SnGeP2 in No. 122 / DFT-r2SCAN / cell volume per atom 22.8 Å^3/atom
AuCdAlTe3 in Cm / DFT-PBEsol / cell volume per atom 31.1 Å^3/atom
Mg2GeO4 in No. 36, at 5 GPa / DFT-r2SCAN / cell volume per atom 9.1 Å^3/atom; vs experiment: Mg2GeO4 (Fd-3m) at ambient pressure: volume = 10.01 Å³/atom (diffraction)
WRu3Ge4 in R3 / r2SCAN+D3(BJ) / cell volume per atom 14.4 Å^3/atom
In2Ga3PAs4 in R3m / DFT-PBEsol / cell volume per atom 24.3 Å^3/atom
Pt5Ni in No. 123 / HISS (remark: doubtful) / cell volume per atom 14.6 Å^3/atom
ZnSc2In in No. 63 / HSEsol / cell volume per atom 20.0 Å^3/atom
Cs2CaH2F2 in No. 139 / DFT-PBEsol / cell volume per atom 21.9 Å^3/atom
A15 V3Sn in Pm-3n / DFT-r2SCAN / cell volume per atom 15.0 Å^3/atom; vs experiment: volume = 15.44 Å³/atom (diffraction)
YV2Sn2 in No. 139 / DFT (LDA) / cell volume per atom 19.6 Å^3/atom
Nb3Ru in No. 71 / r2SCAN+SOC / cell volume per atom 16.8 Å^3/atom
VZn3 in No. 221 / DFT (LDA) / cell volume per atom 12.8 Å^3/atom; vs experiment: volume = 14.24 Å³/atom (diffraction)
Mg2Cd3Te5 in No. 119 / OFR2 / cell volume per atom 33.6 Å^3/atom
ZnAs in Pbca, -1.6% uniaxial strain along [010] / DFT-PBEsol / cell volume per atom 18.9 Å^3/atom; vs experiment: unstrained ZnAs (Pbca): volume = 19.46 Å³/atom (100 K, diffraction)
CdSbS2Br in No. 12 / DFT-PBEsol / cell volume per atom 23.9 Å^3/atom; vs experiment: volume = 24.56 Å³/atom (293 K, diffraction)
SrCa3Pb6Ga2 in No. 160 / DFT-PBEsol / cell volume per atom 29.1 Å^3/atom